Calculated properties

Task: estimate the MACE-MPA-0 (machine-learned potential) result for BaGa2ZrO6 in R32.
Answer: lowest optical phonon at the zone centre (negative if imaginary) -267.6 cm⁻¹

Q: What does LDA give for trigonal LiYOS in P3m1, No. 156?
A: The hole mass (harmonic mean over directions) is 0.812 m_e.

Task: estimate the PBE result for LaFe3Sn2 in P6/mmm.
Answer: formation energy -0.02 eV/atom

Q: What does PBEsol give for orthorhombic MoHfN₂ in Pmmn, No. 59?
A: The formation energy is -1.21 eV/atom.

Q: What does PBE give for zinc-blende BP in F-43m (-3% uniaxial strain along [110])?
A: The volume is 11.5 Å³/atom.
When unstrained BP (F-43m) is measured, the volume is 11.77 Å³/atom (diffraction).

Task: estimate the LDA result for Hf2TiC3 in I4/mmm.
Answer: density of states within about 0.2 eV of the Fermi level 0.136 states/eV per atom

Task: estimate the LDA result for cubic CoMo₂ in Fm-3m, No. 225 (at a pressure of 5 GPa).
Answer: density of states within about 0.2 eV of the Fermi level 1.329 states/eV per atom and mean Fermi velocity 3.313 10⁵ m/s

Task: estimate the HSE06@PBE result for monoclinic Al₂GaInSb₄ in Cm, No. 8 (uniaxial [001] strain of -0.5%).
Answer: theoretical smallest direct gap 1.095 eV

Task: estimate the r2SCAN result for Pb3C2Ge in P21.
Answer: density of states within about 0.4 eV of the Fermi level 0.198 states/eV per atom

Q: What does PET-OMat-S (machine-learned potential) give for tetragonal VWNbSi₆ in I4mm, No. 107?
A: The lowest optical phonon at the zone centre (negative if imaginary) is 118.9 cm⁻¹.

Task: estimate the rSCAN result for orthorhombic VAlO₄ in Cmmm, No. 65.
Answer: mean electron effective mass 0.94 m_e

Task: estimate the PBEsol result for orthorhombic Al₁₂Mo₂NbTa in Pmmm, No. 47.
Answer: volume 15.2 Å³/atom

Task: estimate the PBEsol result for monoclinic AlGa₃P₃As in Cm, No. 8 (under biaxial strain of -1.5% in the (010) plane).
Answer: volume 20.4 Å³/atom

Q: What does rev-vdW-DF2 give for hexagonal Na₄NCl in P-6m2, No. 187?
A: The theoretical band gap is 0.00 eV.

Q: What does SevenNet-0 (machine-learned potential) give for orthorhombic Co₅PtFeMn in Pmmm, No. 47?
A: The shear modulus (Hill average) is 46.49 GPa and the Young's modulus (Hill average) is 127.4 GPa.

Q: What does WC give for tetragonal Al₂GaInP₄ in P-42m, No. 111 (uniaxial [001] strain of -1.2%)?
A: The theoretical band gap is 1.44 eV.

Q: What does PBE give for tetragonal NaKH₂ in P4/mmm, No. 123 (shear strain of +3% between the [110] and [001] directions)?
A: The theoretical smallest direct gap is 2.674 eV.

Task: estimate the HSE06@PBE result for rhombohedral NbNaO₃ in R3m, No. 160 (under biaxial strain of +3.6% in the (11-20) plane).
Answer: theoretical band gap 4.32 eV
In the lab, unstrained NbNaO3 (Pbcm) shows a band gap of 3.4 eV (photoconductivity).

Q: What does LDA give for trigonal ZnHg₃Cd₂Te₆ in P3m1, No. 156 (P3m1 ordering, 40% unlike pairs) (remark: doubtful: it includes the strain energy of another functional's geometry)?
A: The energy relative to the P3m1 order with 20% unlike pairs is 1.093 meV/atom.

Q: What does PBE0 give for zinc blende CdTe (uniaxial [110] strain of +2.4%)?
A: The theoretical smallest direct gap is 1.876 eV.
In the lab, unstrained CdTe (zincblende, F-43m) shows a band gap of 1.56 eV (300 K).

Q: What does PBE+D3(BJ) give for monoclinic AgLiH₂O₂ in Pm, No. 6?
A: The theoretical band gap is 0.00 eV.

Q: What does AM05 give for hcp Co (at a pressure of 20 GPa) (remark: without LO-TO splitting)?
A: The highest zone-center phonon frequency is 336 cm-1.

Q: What does PET-OMat-S (machine-learned potential) give for Na3As-type Na₃P?
A: The volume is 23.6 Å³/atom.
Measurements on it find a volume of 23.32 Å³/atom (165 K, diffraction).

Q: What does PET-MAD-S 1.6 (machine-learned potential) give for orthorhombic VTiMoNbSi₄ in Pmm2, No. 25 (under biaxial strain of +2.4% in the (010) plane)?
A: The energy relative to the unstrained cell is 6.911 meV/atom and the mean in-plane stress, positive in tension is 1.813 GPa.